r2SCAN predicts that Hf2TiGeO8 (space group No. 8) ((001) in-plane biaxial strain of +1%) has an E_strained − E_unstrained of 2.413 meV atom⁻¹ and a mean biaxial stress (tension positive) of 3.233 GPa.
PBE predicts that Ba2TiSnO6 (space group No. 123) (under an applied pressure of 9 GPa) (remark: doubtful) has a mh* (harmonic average over directions) of 1.371 m_e.
PBE+D3(BJ) gives Cu2PI (space group No. 187) (under an applied pressure of 1.5 GPa) an atomic volume of 21.4 Å3/atom.
PBEsol gives SnGe7 (space group No. 156) ((0001) in-plane biaxial strain of +3%) (remark: doubtful) an E_strained − E_unstrained of 17.82 meV atom⁻¹.
r2SCAN predicts that K3Sb2Cl9 (space group No. 150) has an electron effective mass m* of 0.94 m_e.
PET-OMat-S (machine-learned potential) predicts that GaAl2Sb3 (space group No. 119) has a modulus of rigidity (Hill average) of 28.66 GPa, a Young's modulus (Voigt–Reuss–Hill average) of 71.77 GPa, an elastic constant C11 of 91.34 GPa, an elastic constant C12 of 18.49 GPa, an elastic constant C13 of 34.99 GPa and an elastic constant C33 of 74.48 GPa.
PBEsol gives Fe14CoNi (space group No. 65) ((001) in-plane biaxial strain of +2%) (remark: doubtful) an E_strained − E_unstrained of 8.937 meV atom⁻¹.
PBEsol predicts that Fe7Co (space group No. 71) ((001) in-plane biaxial strain of +0.5%) has an atomic volume of 11.0 Å3/atom.
PBE predicts that Pb2ZrTiO6 (space group No. 25) (remark: doubtful) has a mh* (harmonic average over directions) of 0.574 m_e.
BLYP gives TiSiO4 (space group No. 216) an electron effective mass m* of 3.86 m_e.
vdW-DF-C09 predicts that Al3B3N4P2 (space group No. 8) has an atomic volume of 11.9 Å3/atom.
PBE+D3(BJ) predicts that In3GaSe3S (space group P3m1) (-1.5% biaxial strain in the (0001) plane) has a mh* (harmonic average over directions) of 0.235 m_e, an E_strained − E_unstrained of 3.744 meV atom⁻¹ and a mean biaxial stress (tension positive) of -1.368 GPa.
LDA predicts that WC-type MoN (space group No. 187) (remark: without LO-TO splitting) has a highest Γ-point phonon frequency of 528 cm^-1.
PBE gives Sc3NiSi3 (space group C2/m) (-4.5% biaxial strain in the (001) plane) an electronic DOS in a window of about ±0.4 eV centered on the Fermi energy of 0.597 states/eV per atom.
PBEsol gives MoFeSn (space group No. 194) ((0001) in-plane biaxial strain of -2%) a strain along the (0001) plane normal of 1.513 %.
HSE06 predicts that Sr2ZrRuO6 (space group No. 123) (initialized in the P4/mmm phase) has a net magnetization of 0.21 Bohr magnetons per atom.
revPBE predicts that CaGaGeH (space group No. 156) ((0001) in-plane biaxial strain of +2%) has a mh* (harmonic average over directions) of 0.269 m_e.
PBE0@PBE gives antifluorite Li2Te (space group Fm-3m) (+1.5% uniaxial strain along [001]) a computed lowest direct bandgap of 4.510 eV.
LDA predicts that Mg2AsBr (space group No. 166) ((10-10) in-plane biaxial strain of -1%) has an E_strained − E_unstrained of 1.566 meV atom⁻¹ and a mean biaxial stress (tension positive) of -1.150 GPa.
r2SCAN+rVV10 gives demicheleite-(Br) (BiSBr) (uniaxial strain ε = +1.2% along [010]) an electron effective mass m* of 0.42 m_e.
PBEsol predicts that SiGe (space group No. 156) (under biaxial strain of +2% in the (10-10) plane, other dimensions fixed) has an E_strained − E_unstrained of 10.35 meV atom⁻¹ and a mean biaxial stress (tension positive) of 3.712 GPa.
HSE06 gives In3Ga2AlSb6 (space group P3m1) (remark: doubtful: the step to a band edge, which was taken from another method's bands, may not hold here) a computed lowest direct bandgap of 0.164 eV.
PBE+D3 predicts that Na2ZnSiO4 (space group No. 20) has an E_f of -2.22 eV atom⁻¹.
PET-OMat-S (machine-learned potential) gives Fe2IrPd (space group No. 123) ((001) in-plane biaxial strain of +0.8%) an E_strained − E_unstrained of 0.998 meV atom⁻¹ and a mean biaxial stress (tension positive) of 1.427 GPa.
optB86b-vdW predicts that Zr2S3Se (space group No. 8) (remark: doubtful: it includes the strain energy of another functional's geometry) has an E_f of -1.46 eV atom⁻¹.
PBE gives KCrSe2 (space group R-3m) (+1.5% biaxial strain in the (0001) plane) a strain along the (0001) plane normal of -1.006 %.
LDA gives In4PAs3 (space group No. 121) an atomic volume of 26.6 Å3/atom.
MACE-MPA-0 (machine-learned potential) gives Li4Mg2PbSn (space group No. 166) an atomic volume of 19.2 Å3/atom.
HSE06 gives Cd3Hg3Zn2Se8 (space group Cmm2) a computed lowest direct bandgap of 1.052 eV.
PBEsol predicts that InN (space group F-43m) has an atomic volume of 15.6 Å3/atom. As measured, InN (P63mc) has a volume of 15.39 Å³/atom (diffraction).
PBE+D3(BJ) predicts that Li3AgAuH5 (space group No. 44) has a θD from elastic constants of 269.8 K.
LDA+U predicts that a sheet of CrAsS4 (+2.25% biaxial strain in its plane) (remark: not the ground state) has a maximum local spin moment of 3.121 μB.